Calculated properties

compound; symmetry; method; remark; result; experiment
Mg4ZnO5; I4/m; HSE; -; computed direct gap Eg^dir 5.80 eV; -
alpha-tin monoxide; -; HSE; -; computed direct gap Eg^dir 2.58 eV; smallest direct gap = 2.27 eV
vanadium pentoxide (V2O5); P4/n; HSE; -; "computed direct gap Eg^dir 2.41 eV; density 3.09 g/cm^3; energy relative to the most stable decomposition products -39 meV atom⁻¹"; V2O5 (Pmmn): smallest direct gap = 2.3 eV (powder, diffuse reflectance), density = 3370 kg/m³ (298 K)
Cu2HgSnSe2S2; C2; HSE; -; "computed direct gap Eg^dir 0.59 eV; density 5.98 g/cm^3; energy relative to the most stable decomposition products 4 meV atom⁻¹"; -
Be2PoTe; Pmc21; HSE; -; computed direct gap Eg^dir 2.61 eV; -
NaNbN2; Pna21; HSE; -; computed direct gap Eg^dir 3.57 eV; -
Tm3Bi13O24; P1; HSE; 4f levels left out; computed direct gap Eg^dir 3.44 eV; -
RbAlTe2; I4/mcm; r²SCAN+rVV10; -; computed direct gap Eg^dir 2.34 eV; -
magnesium scandium selenide (MgSc2Se4); P21/c; HSE; -; computed direct gap Eg^dir 2.14 eV; MgSc2Se4 (Fd-3m): band gap = 2.3 eV (powder, optical absorption)
AgBeAlTe3; Cc; HSE; -; computed direct gap Eg^dir 2.77 eV; -
Cs2KNbF6; I4/mmm; HSE; -; computed direct gap Eg^dir 2.24 eV; -
CsReO4; Pbcn; HSE; -; computed direct gap Eg^dir 5.88 eV; -
In3P3Se4S8; C2; HSE06+D3; -; computed direct gap Eg^dir 3.22 eV; -
AlNbMoO6; Cmmm; HSE; -; computed direct gap Eg^dir 1.45 eV; -
Al2HfO5; Cmcm; HSE; -; "computed direct gap Eg^dir 6.82 eV; computed Eg^SOC 6.82 eV"; -
3R-silver aluminate; -; HSE; -; "computed direct gap Eg^dir 4.16 eV; computed Eg^SOC 2.80 eV"; band gap = 3.2 eV (3-layer polytype, powder, diffuse reflectance)
alumina (Al2O3); P-1; HSE; -; computed direct gap Eg^dir 6.70 eV; Al2O3 (R-3c): band gap = 8.8 eV
Sr2LaAlO5; Pbcm; HSE; -; "computed direct gap Eg^dir 5.57 eV; density 5.40 g/cm^3; energy relative to the most stable decomposition products 21 meV atom⁻¹"; -
LuSiO2(BO3); P21/c; HSE; -; computed direct gap Eg^dir 7.11 eV; -
LaOSe; P21/c; HSE; -; "computed direct gap Eg^dir 2.14 eV; computed Eg^SOC 1.55 eV; density 5.93 g/cm^3; energy relative to the most stable decomposition products 85 meV atom⁻¹"; -
AgCuBeSiTe4; I-4; HSE; -; "computed direct gap Eg^dir 2.08 eV; computed Eg^SOC 1.64 eV; density 5.61 g/cm^3; energy relative to the most stable decomposition products -3 meV atom⁻¹"; -
α-sodium hexafluoroarsenate; -; r²SCAN; -; computed direct gap Eg^dir 6.74 eV; -
Dy2Mn3Sb3O14; C2/m; r²SCAN+U; 4f levels left out; computed direct gap Eg^dir 1.22 eV; -
GaAl2P3; Cc; HSE; -; computed direct gap Eg^dir 2.63 eV; -